Computed values

Within r2SCAN meta-GGA, an indium dopant on a silicon site in La₃CuSiS₇ (P6₃) (1 in every 4 substituted) is found to have an a of 10.34 angstrom, a unit-cell edge length c of 5.930 angstrom, an average distance from the dopant site to its 4 nearest neighbors of 2.436 angstrom and a per-atom volume change ΔV/V_0 of 0.921 %. Within r²SCAN+D3(BJ), the (100) surface of Mg₃ZnO₄ (Imm2) (film 7.0 angstroms in thickness) is found to have a CBM depth below vacuum of 2.41 eV. Within rev-vdW-DF2, a two-dimensional structure of TiSn₄S₈Se₂ (C2/m) (layer number N = 1) is found to have an E_vac − E_VBM of 6.22 eV. Y₈Ti (I4/mmm) was studied in HSE06 hybrid DFT, where its theoretical band gap E_g equals 0.00 eV. Within PET-MAD-S 1.6 (machine-learned potential), SrH₄N₂ (I4₁/amd) is found to have a mean atomic volume of 11.6 Å3/atom. When it is measured, the volume is 11.58 Å³/atom (diffraction). Within r²SCAN+D3(BJ), a two-dimensional structure of WMoVSe₆ (Cm) (layer number N = 1) is found to have a maximum local spin moment of 0.959 μB. A neutral vacant yttrium site in Mg₈YZn₄ (C2/m) (52-atom supercell) was studied in r2SCAN meta-GGA, where its electronic density of states near the Fermi level (within about 0.4 eV) equals 0.341 states/eV per atom. A chlorine dopant on an arsenic site in NiAs-type AlAs (P6₃/mmc) (1 in every 18 substituted) was studied in r2SCAN meta-GGA, where its electronic density of states near the Fermi level (within about 0.4 eV) equals 0.125 states/eV per atom. Within vdW-DF-cx, a (112̄0)-oriented film of NiSnBi (≈8-Å-thick layer, indices in the ordered crystal's lattice basis) is found to have a work function Φ of 4.23 eV. Within BEEF-vdW, the (100) surface of TaB₂ (I4₁/amd) (film 7.9 angstroms in thickness) is found to have an electronic density of states near the Fermi level (within about 0.2 eV) of 0.265 states/eV per atom. Within TASK, Re₂S₃Se (P1̄) is found to have an electron band mass of 0.59 m_e. Within PET-OMAD-S (machine-learned potential), a neutral H interstitial in YScNb2Ge2 (P4mm) (24-atom cell, from the pure elements) is found to have a formation energy E_f of -0.79 eV.